| Formula | Space group | measured | Functional | Remark | Result |
|---|---|---|---|---|---|
| DyTl | Pm-3m | - | GGA-PBE | 4f moments left out | net magnetic moment μ 0.00 μ_B/atom |
| ReK2Br2Cl4 | I4/mmm, No. 139 | - | r²SCAN | - | magnetization μ_0M (r2SCAN) 0.00 T |
| CrBiO3 | Pna2_1, No. 33 | CrBiO3 (C2/c): volume 11.79 Å³/atom (130 K, diffraction) | r2SCAN+U | - | volume per atom 11.8 Å3/atom |
| BiSCl | Pnma | band gap 1.9 eV (powder) | HSE | - | computed energy band gap 2.69 eV |